First-principles data

DFT (PBE) run on C₂InScZn [P4̄m2] finished: unit-cell parameter a = 3.823 Å, cell length c = 5.381 Å, theoretical density = 5.260 g/cm3, mean distance to the closest neighbouring atom = 2.274 Å
DFT (PBE) run on S₃SbTl₃ [R3m] (remark: without LO-TO splitting) finished: highest optical phonon frequency at Γ = 309 cm-1 [lab value: highest zone-centre phonon = 326 cm⁻¹ (powder, 77 K, infrared absorption)]